Q: What does r²SCAN+rVV10 give for SbSBr in Pnma, orthorhombic?
A: The enthalpy of formation is -0.52 eV per atom.

Task: estimate the vdW-DF-cx result for EuIr₂Si₂ in I4/mmm, tetragonal.
Answer: enthalpy of formation -1.00 eV per atom

Q: What does revPBE+D3 give for Sr2Si5N8 in Pmn21?
A: The enthalpy of formation is -1.27 eV per atom.

In experiments on Pd3Si (Pnma), the formation enthalpy is -253 kJ/mol (298 K).
Q: What does PET-OMat (a learned potential that was trained on PBE), at its own relaxed structure and not DFT's give for Fe3C-type Pd₃Si?
A: The enthalpy of formation is -0.60 eV per atom.

Measurements on TaAl3 (I4/mmm) find a formation enthalpy of -26.1 kcal/mol, or -0.283 eV/atom (298 K).
Q: What does PET-OMat (a learned potential that was trained on PBE), at its own relaxed structure and not DFT's give for D022 TaAl₃ in I4/mmm, tetragonal?
A: The enthalpy of formation is -0.32 eV per atom.

Measurements on MnTiO3 (R-3) find a formation enthalpy of -1354 kJ/mol (298 K).
Q: What does BEEF-vdW, with its ensemble's spread give for pyrophanite (MnTiO₃)?
A: The enthalpy of formation is -2.50 eV per atom.

As measured, Ni2MnIn (Fm-3m) has a formation enthalpy of -98 kJ/mol (give or take 0.021, by direct reaction calorimetry).
Q: What does r2SCAN give for Heusler Ni₂MnIn?
A: The enthalpy of formation is -0.20 eV per atom.

Q: What does vdW-DF2 give for ErSi₂ in P6/mmm, hexagonal?
A: The enthalpy of formation is -0.18 eV per atom.

Q: What does PBEsol give for Heusler Ni₂NbAl?
A: The enthalpy of formation is -0.45 eV per atom.

In experiments on HfSi (Pnma), the formation enthalpy is -34 kcal/mol (298 K, listed as formation energy).
Q: What does vdW-DF-cx give for FeB-type HfSi in Pnma, orthorhombic?
A: The enthalpy of formation is -0.86 eV per atom.

Task: estimate the r2SCAN result for Hf₃Si₂ in P4/mbm, tetragonal.
Answer: enthalpy of formation -0.84 eV per atom

Task: estimate the revPBE result for dysprosium gallium garnet (Dy₃Ga₅O₁₂).
Answer: enthalpy of formation -2.37 eV per atom

Task: estimate the rev-vdW-DF2 result for Hg3AsS4Br in P63mc.
Answer: enthalpy of formation -0.22 eV per atom

Task: estimate the r²SCANh result for Ba₂In₂Se₅ in Pbca, orthorhombic.
Answer: enthalpy of formation -1.57 eV per atom

Measurements on InI (Cmcm) find a formation enthalpy of -116.3 kJ/mol (298 K).
Task: estimate the B3LYP result for InI in Cmcm, orthorhombic (remark: it relaxed far from the starting structure).
Answer: enthalpy of formation -0.69 eV per atom

Task: estimate the optB88-vdW result for Fe₂B₂O₅ in P1̄, triclinic.
Answer: enthalpy of formation -1.91 eV per atom

Experiment gives Ni2P (P-62m) a formation enthalpy of -44.17 kcal/mol (298 K).
Q: What does BEEF-vdW give for Ni₂P in P6̄2m, hexagonal?
A: The enthalpy of formation is -0.44 eV per atom.

When K2SiO3 (orthorhombic) is measured, the formation enthalpy is -1542 kJ/mol.
Task: estimate the vdW-DF3-opt2 result for K₂SiO₃ in P2₁/c, monoclinic.
Answer: enthalpy of formation -2.48 eV per atom

In experiments on RhAl (Pm-3m), the formation enthalpy is -212.7 kJ/mol, or -1.102 eV/atom (powder, direct synthesis calorimetry).
Task: estimate the r²SCANh result for B2 RhAl in Pm3̄m, cubic.
Answer: enthalpy of formation -1.30 eV per atom

When CsNO3 (P31) is measured, the formation enthalpy is -118.11 kcal/mol (298 K).
Task: estimate the PBEsol result for CsNO₃ in P3₁, trigonal.
Answer: enthalpy of formation -1.12 eV per atom

Q: What does HSE06, corrected for spin-orbit coupling give for Sn2P2Se6 in P21/c?
A: The enthalpy of formation is -0.27 eV per atom.

Task: estimate the RPBE result for Na₂SrGeS₄ in R3c, rhombohedral.
Answer: enthalpy of formation -1.15 eV per atom

In experiments on NaBrO3 (P213), the formation enthalpy is -334.09 kJ/mol, or -0.69252 eV/atom (298 K).
Task: estimate the rev-vdW-DF2 result for NaBrO3 in P213.
Answer: enthalpy of formation -0.65 eV per atom

Measurements on MgO (Fm-3m) find a formation enthalpy of -602 kJ/mol, or -3.12 eV/atom (298 K).
Task: estimate the SCAN result for MgO in Fm3̄m, cubic.
Answer: enthalpy of formation -3.03 eV per atom

Task: estimate the r2SCAN result for C15 LaIr₂.
Answer: enthalpy of formation -0.78 eV per atom

Task: estimate the vdW-DF3-opt2 result for LiCrGe2O6 in P21/c.
Answer: enthalpy of formation -1.95 eV per atom

Task: estimate the LAK result for Ag₂In₂GeSe₆ in Cc, monoclinic.
Answer: enthalpy of formation -0.53 eV per atom

Experiment gives Fe2B (I4/mcm) a formation enthalpy of -71.2 kJ/mol, or -0.246 eV/atom (tetragonal).
Q: What does optB88-vdW give for CuAl2-type Fe₂B?
A: The enthalpy of formation is -0.27 eV per atom.

Experiment gives PrAs (Fm-3m) a formation enthalpy of -73.4 kcal/mol (NaCl structure).
Task: estimate the r²SCAN+D4 result for PrAs in Fm-3m.
Answer: enthalpy of formation -1.78 eV per atom

Task: estimate the r²SCANh result for α-LiZnPO₄.
Answer: enthalpy of formation -2.37 eV per atom

Measurements on GaAsO4 (P3121) find a formation enthalpy of -240.6 kcal/mol (298 K).
Q: What does revPBE+D3 give for alpha-quartz-type GaAsO4 in P3121?
A: The enthalpy of formation is -1.40 eV per atom.

Task: estimate the optB86b-vdW result for CsLu7Se11 in Cmce.
Answer: enthalpy of formation -1.83 eV per atom